[HSE06] In₃GaSe₃S, 2D sheet: theoretical widest gap near the Fermi level = 2.346 eV, theoretical gap between filled and empty levels = 2.346 eV
[r2SCAN+rVV10] orthorhombic Ga₃AlP₃Sb [Amm2, orthorhombic]: theoretical widest gap near the Fermi level = 0.474 eV, theoretical gap between filled and empty levels = 0.474 eV
[PBEsol+D3(BJ)] triclinic AgGa₂S₃I [P1, triclinic], neutral S vacancy (V_S) (next to 3 Ga), 35 atoms/cell: theoretical widest gap near the Fermi level = 0.687 eV, theoretical gap between filled and empty levels = 0.687 eV
[HSE06] tetragonal Cs₄In₂SeCl₉ [I4/mmm, tetragonal], middle one of the dopant pairs (remark: doubtful: the run may have ended in a false, metastable or unconverged electronic or spin state): theoretical widest gap near the Fermi level = 2.500 eV, theoretical gap between filled and empty levels = 0.244 eV
[HSE06] cubic RbK₂IrH₆ [Fm3̄m, cubic], Sr-on-Rb substitution (Sr_Rb), 1 of 4 replaced (remark: doubtful: differences from other cells or methods may come from unequal k-meshes, smearings or other settings): theoretical widest gap near the Fermi level = 3.465 eV, net spin moment of the cell = 0.000 μB, largest spin moment on one atom = 0.000 μB
[HSE06] trigonal KCrS₂O₈ [P3̄, trigonal], Cl-on-O substitution (Cl_O) (4-fold site), 1 of 24 replaced: theoretical widest gap near the Fermi level = 2.113 eV, theoretical gap between filled and empty levels = 2.113 eV, net spin moment of the cell = 10 μB, largest spin moment on one atom = 2.623 μB
[HSE06] tetragonal KAgC₂ [P4/mmm, tetragonal], neutral K interstitial (Kᵢ), 32 atoms/cell: theoretical widest gap near the Fermi level = 3.151 eV, theoretical gap between filled and empty levels = 0.000 eV
[r2SCAN] tetragonal Zn₄Se₃Te [I4̄2m, tetragonal], neutral Te interstitial (Teᵢ), 32 atoms/cell: theoretical widest gap near the Fermi level = 1.336 eV, theoretical gap between filled and empty levels = 1.336 eV
[DD-r2SCANH] orthorhombic Ba₂MgP₂ [Cmc2₁, orthorhombic], neutral P vacancy (V_P) (8-fold site), 30 atoms/cell: theoretical widest gap near the Fermi level = 0.629 eV, net spin moment of the cell = 1 μB, largest spin moment on one atom = 0.045 μB
[HSE06] tetragonal MgBi₂O₆ [P4₂/mnm, tetragonal], Li-on-Bi substitution (Li_Bi), 1 of 8 replaced: theoretical widest gap near the Fermi level = 0.386 eV, theoretical gap between filled and empty levels = 0.386 eV, net spin moment of the cell = 4 μB, largest spin moment on one atom = 0.740 μB [lab value: undoped MgBi2O6 (P42/mnm): optical gap = 1.61 eV (diffuse reflectance)]
[HSE06] chalcopyrite AgAlTe₂, Bi-on-Te substitution (Bi_Te), 1 of 16 replaced: theoretical widest gap near the Fermi level = 0.949 eV, theoretical gap between filled and empty levels = 0.690 eV, net spin moment of the cell = 1 μB, largest spin moment on one atom = 0.277 μB [lab value: undoped AgAlTe2 (chalcopyrite, I-42d): band gap = 2.35 eV]
[HSE06] Ga4As3Sb [C2221]: theoretical widest gap near the Fermi level = 0.864 eV, theoretical gap between filled and empty levels = 0.864 eV [lab value: GaAs0.75Sb0.25 (alloy, F-43m): band gap = 1.08 eV (film, 300 K, photoemission)]
[HSE06] Ni3V2O8 [Cmce]: theoretical widest gap near the Fermi level = 3.451 eV, theoretical gap between filled and empty levels = 3.451 eV, largest spin moment on one atom = 1.702 μB [lab value: band gap = 2.35 eV (Kagome staircase, commensurate antiferromagnetic state, single crystal, 1.6 K, optical absorption), ordered moment = 2.28 μB (single crystal, for Ni, 0.1 K, single-crystal neutron diffraction)]
[HSE06] rhombohedral LaGaO₃: theoretical widest gap near the Fermi level = 5.500 eV, theoretical gap between filled and empty levels = 5.500 eV [lab value: LaGaO3 (Pnma): band gap = 4.4 eV]
[r2SCANh] KNaPb2Br6 [R3], Al substituting for Pb (site 1 of 2), 1 in 6: theoretical widest gap near the Fermi level = 2.014 eV, theoretical gap between filled and empty levels = 0.816 eV, net spin moment of the cell = 1 μB, largest spin moment on one atom = 0.385 μB
[r2SCAN0] Sr2CN2ClBr [Cm], I substituting for Cl, 1 in 6: theoretical widest gap near the Fermi level = 6.197 eV, theoretical gap between filled and empty levels = 6.197 eV
[HSE12s] rhombohedral Ga₄BAs₅ [R3m, rhombohedral]: theoretical widest gap near the Fermi level = 0.637 eV, theoretical gap between filled and empty levels = 0.637 eV
[DD-RSH-CAM] rhombohedral Ga₇P₃As₄ [R3, rhombohedral]: theoretical widest gap near the Fermi level = 1.912 eV, theoretical gap between filled and empty levels = 1.912 eV
[rev-vdW-DF2] tetragonal Ba₂TlNbO₆ [I4/m, tetragonal]: theoretical widest gap near the Fermi level = 2.167 eV, theoretical gap between filled and empty levels = 2.167 eV
[PBEsol] trigonal ZrSn₂O₆ [P3̄1m, trigonal], Sc-on-Zr substitution (Sc_Zr), 1 of 6 replaced: theoretical widest gap near the Fermi level = 3.054 eV, theoretical gap between filled and empty levels = 0.000 eV
[HSE06] orthorhombic SbTaO₄ [Pnna, orthorhombic], N-on-O substitution (N_O) (2-fold site), x_N = 6.25%: theoretical widest gap near the Fermi level = 1.706 eV, theoretical gap between filled and empty levels = 1.706 eV, net spin moment of the cell = 1 μB, largest spin moment on one atom = 0.722 μB [lab value: undoped SbTaO4 (phase not stated): band gap = 3.7 eV (powder)]
[HSE06+D3(BJ)] rhombohedral Bi₃SbSeTe₅ [R3m, rhombohedral], S-on-Se substitution (S_Se), 1 of 4 replaced: theoretical widest gap near the Fermi level = 0.552 eV, theoretical gap between filled and empty levels = 0.552 eV
[HSE06] monoclinic Sr₂LaTaO₆ [P2₁/c, monoclinic], Ba-on-La substitution (Ba_La), 1 of 4 replaced: theoretical widest gap near the Fermi level = 4.723 eV, theoretical gap between filled and empty levels = 0.345 eV, net spin moment of the cell = 1 μB, largest spin moment on one atom = 0.257 μB
[LDA] monoclinic ScAl₂B₃N₆ [Cm, monoclinic], Sn-on-Al substitution (Sn_Al) (site 2 of 2), 1 of 6 replaced: theoretical widest gap near the Fermi level = 2.156 eV, theoretical gap between filled and empty levels = 0.017 eV
[r2SCAN] tetragonal Ga₂Se₂Te [I4₁md, tetragonal], Ge-on-Ga substitution (Ge_Ga), 1 of 16 replaced: theoretical widest gap near the Fermi level = 0.760 eV, theoretical gap between filled and empty levels = 0.352 eV
[revPBE0] post-titanite CaGe₂O₅: theoretical widest gap near the Fermi level = 5.703 eV, theoretical gap between filled and empty levels = 5.703 eV
[HSE06] orthorhombic Ga₅AlP₂As₄ [Pmm2, orthorhombic], neutral Al antisite on the Ga site (Al_Ga) (site 4 of 5), 24 atoms/cell: theoretical widest gap near the Fermi level = 1.986 eV, theoretical gap between filled and empty levels = 1.986 eV
[HSE06] Zr3GeO8 [I-42m], Au substituting for Zr (8-fold site), 1 in 6 (remark: doubtful: a hybrid seldom loses a moment, so this one has probably kept a false state from its start): theoretical widest gap near the Fermi level = 3.224 eV, theoretical gap between filled and empty levels = 0.000 eV, net spin moment of the cell = 0.000 μB, largest spin moment on one atom = 0.000 μB
[r2SCAN] trigonal Mg₂CdZn₅O₈ [P3m1, trigonal]: theoretical widest gap near the Fermi level = 0.663 eV, theoretical gap between filled and empty levels = 0.663 eV
[LDA] CsH [P63/mmc], neutral H vacancy, 36-atom cell (remark: doubtful: the moment doesn't fit the electron count, so bands are partly filled on this k-mesh): theoretical widest gap near the Fermi level = 1.741 eV, theoretical gap between filled and empty levels = 0.000 eV [lab value: CsH (Fm-3m): band gap = 4.4 eV (at zero pressure)]
[HSE06] orthorhombic Sc₃AlO₆ [Cmc2₁, orthorhombic]: theoretical widest gap near the Fermi level = 6.024 eV, theoretical gap between filled and empty levels = 6.024 eV
[CAM-B3LYP] rhombohedral CsK₂YI₆ [R3, rhombohedral]: theoretical widest gap near the Fermi level = 7.612 eV, theoretical gap between filled and empty levels = 7.612 eV